Calculated properties

PET-OMAD-S (machine-learned potential) run on rhombohedral ordered In0.5Al0.5Sb in R-3m finished: formation energy = 0.0 eV/atom
PET-MAD-S 1.6+D3(BJ) (machine-learned potential) run on rhombohedral ordered Ba0.5Ca0.5F2 in R-3m finished: volume = 16 Å³/atom
LAK run on tetragonal Sr2NbPbO6 in P4/mmm finished: density of states within about 0.2 eV of the Fermi level = 0.085 states/eV per atom
PBEsol run on orthorhombic MnFe2NiB2 in Fmm2 finished: longest distance from Ni to its first shell of neighbours = 2.665 Å
PBE+D3(BJ) run on trigonal HfPtVTe6 in P3m1 finished: volume = 26 Å³/atom
PBEsol run on trigonal LaAgZnAs2 in P3m1, [1-100]–[0001] shear strain: +5.4% finished: lowest optical phonon at the zone centre (negative if imaginary) = 55.26 cm⁻¹
MACE-MPA-0 (machine-learned potential) run on trigonal Mg3SiSe in P3m1 finished: elastic constant C11 = 34.64 GPa, elastic constant C12 = 59.50 GPa, elastic constant C13 = 6.15 GPa, elastic constant C33 = 30.58 GPa, elastic constant C44 = -23.14 GPa
GW (G0W0@PBE) run on trigonal ordered Ga0.5In0.5N in P3m1 finished: theoretical smallest direct gap = 0.967 eV; vs experiment: Ga0.5In0.5N (alloy, wurtzite, P63mc): band gap 1.75 eV (film, 295 K, optical absorption)
MACE-MPA-0 (machine-learned potential) run on CsCl-type PdAl finished: formation energy = -0.9 eV/atom; vs experiment: PdAl (phase not stated): formation enthalpy -180 kJ/mol
PBEsol run on hexagonal RhCo in P-6m2, under biaxial strain of +3% in the (0001) plane, other dimensions fixed finished: lowest optical phonon at the zone centre (negative if imaginary) = 151.0 cm⁻¹
rev-vdW-DF2 run on hexagonal SnZnS2 in P-6m2 (remark: doubtful) finished: hole mass (harmonic mean over directions) = 1.300 m_e
vdW-DF-C09 run on BiLaO3 in R3c finished: volume = 17 Å³/atom